Simulation summary

Experiment gives unstrained Cu2CdSnSe4 (I-42m) a band gap of 0.96 eV. We ran TM on Cu2CdSnSe4 (Pmm2) (+3% shear strain between [001] and [010]) and found that its theoretical band gap E_g is 0.0 eV. When NbMnIn (P6_3/mmc, no. 194) is calculated with HSE06 hybrid DFT, the net spin moment is 0.9 Bohr magnetons per atom. When Co4Fe3Ni (P-4m2, no. 115) (at a pressure of 3 GPa) is calculated with r2SCAN meta-GGA, the atomic volume is 11 Å^3/atom. When HfRu3C (Pm-3m, no. 221) (+1.6% biaxial strain parallel to (110)) is calculated with WC, the theoretical band gap E_g is 0.0 eV. We ran HSE06+D3 on SrSb4O6Br2 (I4/mmm) (+0.75% biaxial strain in the (001) plane) and found that its theoretical smallest valence-to-conduction band gap at the same k-point is 1.506 eV, its strain energy E_s is 1.192 meV per atom and its mean in-plane stress (negative in compression) is 1.453 GPa. We ran HSE06 hybrid DFT on BaAgZn2 (R-3m, no. 166) (remark: without LO-TO splitting) and found that its highest-frequency Γ mode without LO–TO splitting is 152 cm-1. When ordered Ge0.5Si2.5N4 (F-43m, no. 216) is calculated with GFN1-xTB (tight binding), the direction-averaged hole mass m_h (harmonic mean) is 0.848 mₑ. We ran rev-vdW-DF2 on Ti2PtS6 (P-3m1, no. 164) and found that its formation energy per atom is -1.1 eV atom⁻¹. In the lab, SiC (P63mc) shows a formation enthalpy of -65.2 kJ/mol (6H, 298 K). When moissanite-6H (SiC) (starting from P63mc structure 2) is calculated with SevenNet-l3i5 (machine-learned potential), the formation energy per atom is -0.3 eV atom⁻¹. We ran HSE06+BSE on scheelite LuNbO4 (I41/a) (remark: doubtful) and found that its E_B of the lowest-lying direct exciton is 0.813 eV, its lowest optically allowed excitonic transition energy is 5.074 eV and its 589 nm refractive index with excitonic contributions included is 2.221. We ran TM on Ru2FeAl (Fm-3m) (+0.8% biaxial strain in the (110) plane) (remark: not the ground state) and found that its N(E) within ~0.2 eV of E_F is 0.665 states/eV per atom, its average band velocity magnitude at E_F is 3.188 10⁵ m/s, its electron spin polarization in an energy window around E_F is 72.63 % and its largest on-site spin moment is 2.692 μB. When LuScMn4C4 (F222, no. 22) (+3.6% biaxial strain parallel to (001)) is calculated with GGA-PBEsol, the N(E) within ~0.2 eV of E_F is 0.815 states/eV per atom, the strain energy E_s is 32.98 meV per atom and the mean in-plane stress (negative in compression) is 13.43 GPa.